Computed values

## 1T-ZrS2, H_i
hybrid DFT (HSE06) results
ε(+1/0) − E_v: 1.66 eV
E_c − ε(+1/0): 0.02 eV

## monoclinic C8H40N4O16P4 (011) [P21/c, monoclinic], terminated by H (out of 4 H), with CH2 (out of CH3O2), H (out of HN), a half-occupied layer of H, H, C, N (out of HN), HO2 (out of CH3O2), 2 H, H, 3 H (out of 4 H) and CO beneath
r²SCAN+rVV10 results
isotropic surface stress f (tensile positive): 0.0 N/m

## Y2O2(O2) [C2/m], (001) surface, ending in O over Y
DFT (r2SCAN) results
specific surface energy: 1.06 J/m²

## cubic BaFeO3 [Pm-3m]
r²SCAN+U results
magnetization M: 0.80 μB/atom
experiment: saturation moment per atom 0.7 μB (cubic perovskite, powder, in a saturating field, magnetisation)